HfSSe (space group P-3m1, trigonal), atomically thin sheet, number of layers: 1 | PBE (remark: doubtful: it includes the strain energy of another functional's geometry) | formation energy: -1.52 eV/atom
TiPtSe2Te2 (space group Pm, monoclinic), S-on-Se substitution (next to 1 Pt and 2 Ti), substitution level 1/8 | r²SCAN+D3(BJ) | ΔE_sub: -0.31 eV
ordered Mg0.75Cd0.25O (space group P-43m, cubic) | PW91 (remark: doubtful: it includes the strain energy of another functional's geometry) | alloy formation enthalpy from the F-43m parent compounds CdO and MgO: 4.705 meV atom⁻¹
(0 0 1) m-zirconium(IV) oxide surface, t_film = 8.0 Å | PBEsol (remark: doubtful: a label or description may not fit the structure that was computed) | ionization potential (IP): 7.17 eV
In2AlSb3 (space group I-4m2) | r2SCAN | cell length a: 4.546 Å | unit cell dimension c: 19.27 Å | volumetric mass density: 5.184 g/cm^3 | mean NN distance: 2.763 Å | minimum distance between any two atoms: 2.706 Å
TaNbVN3 (space group P3m1), O substituting for N (next to 3 Nb and 3 V), 8.33% O | PBE | electronic density of states near the Fermi level (within about 0.4 eV): 0.159 states/eV per atom
In5AlP4As2 (space group P3m1, trigonal), Sn-on-As substitution (next to 4 In), substitution level 1/8 | PBEsol (remark: doubtful) | ΔE_sub: 1.31 eV
GaAs (gallium monoarsenide), (1 1 0) slab, t_film = 22.4 Å | LDA | conduction band minimum below the vacuum level: 4.67 eV; vs measured: electron affinity 4.07 eV (single crystal, (110) face, photoelectric threshold minus gap)
1T-TiSe2 (space group P-3m1), sheet, 2 layers | PBE | electronic density of states near the Fermi level (within about 0.2 eV): 0.281 states/eV per atom
intermetallic Au3In (space group Pmmn, orthorhombic) | PBEsol | atomic volume: 17.9 Å3/atom; vs measured: volume 17.98 Å³/atom (diffraction)
RuNiSi4 (ruthenium nickel silicide) (space group P4/mmm, tetragonal), (1 0 1) slab, t_film = 9.6 Å | PBE | mean NN distance: 2.352 Å | film thickness (nucleus to nucleus): 7.769 Å | minimum distance between any two atoms: 2.301 Å
(1 1 0) ordered Ta0.5Nb0.5Ru surface (space group P4/mmm, tetragonal), t_film = 6.5 Å | PBE | specific surface energy: 2.36 J m⁻²